| Compound | Symmetry | Theory | Bulk modulus [GPa] | measured |
|---|---|---|---|---|
| Cs | No. 229 | rev-vdW-DF2 | 3 | bulk modulus = 2 GPa (298 K, isothermal) |
| Co3Cu3Al2 | No. 166 | SevenNet-l3i5 (machine-learned potential) | 178 | - |
| EuScMn4P4 | No. 10 | SevenNet-0 (machine-learned potential) | 91 | - |
| BiSbS2I2 | No. 31 | SevenNet-0+D3(BJ) (machine-learned potential) | 22 | - |
| Fe3Co3AsP2 | Pm | MACE-MPA-0 (machine-learned potential) | 187 | - |
| BiSb3Se6 | No. 160 | PET-OMat-S+D3(BJ) (machine-learned potential) | 41 | - |
| TaCr5N6 | Cm | PET-OMat-S (machine-learned potential) | 336 | - |
| Ti2N2O | No. 36 | PBE | 101 | - |
| MgVCrO4 | Imma | PET-OMat-S (machine-learned potential) | 161 | - |
| MgGeCSe | No. 160 | MACE-MPA-0 (machine-learned potential) | 57 | - |
| ZrSn4S10 | No. 164 | PET-OMat-S+D3(BJ) (machine-learned potential) | 39 | - |
| KBiRu2O6 | No. 123 | MACE-MPA-0 (machine-learned potential) | 160 | - |
| ordered Sn0.5Ge0.25Si0.25 | No. 156 | PET-MAD-S 1.6 (machine-learned potential) | 54 | - |
| Pt | Fm-3m | r2SCAN | 273 | bulk modulus = 282.7 GPa (fcc, 300 K) |
| ordered Cd0.2Hg0.2Zn0.6Te | No. 8 | PET-OMat-S (machine-learned potential) | 39 | - |
| NbReS4 | P-6m2 | PBE+D3(BJ) | 43 | - |
| ReSSe | R3m | optB88-vdW | 42 | - |
| Li2ZnSnS4 | No. 31 | MACE-MPA-0 (machine-learned potential) | 40 | - |
| CuGaTe2 | No. 123 | PBEsol | 71 | CuGaTe2 (I-42d): bulk modulus = 51.5 GPa (from speeds of sound) |
| LaTiFe4Si4 | No. 12 | SevenNet-0 (machine-learned potential) | 162 | - |
| B1 MgS | - | PBEsol | 79 | bulk modulus = 78.9 GPa (powder, high-pressure equation of state) |
| CoCu2 | Fm-3m | PET-OMat-S (machine-learned potential) | 107 | - |
| KTlBr2 | P-3m1 | r2SCAN | 18 | - |
| In6AlP4As3 | No. 160 | GFN1-xTB (tight binding) | 61 | - |
| Li2PbO2 | No. 15 | MACE-MPA-0 (machine-learned potential) | 41 | - |
| ordered Cd0.125Mg0.875 | No. 187 | r2SCAN | 42 | - |
| Zn3Al2SnO8 | No. 8 | MACE-MPA-0 (machine-learned potential) | 164 | - |
| InBNP | No. 156 | r2SCAN | 138 | - |
| face-centered cubic Ni | - | optB86b-vdW | 211 | bulk modulus = 176 GPa (fcc, commercial purity) |
| HfMoN2 | No. 187 | PET-MAD-S 1.6 (machine-learned potential) | 204 | - |
| Ru3Co2Al5 | No. 10 | SevenNet-0 (machine-learned potential) | 184 | - |
| ordered Cd0.625Hg0.375Te | No. 8 | PET-OMAD-S (machine-learned potential) | 40 | - |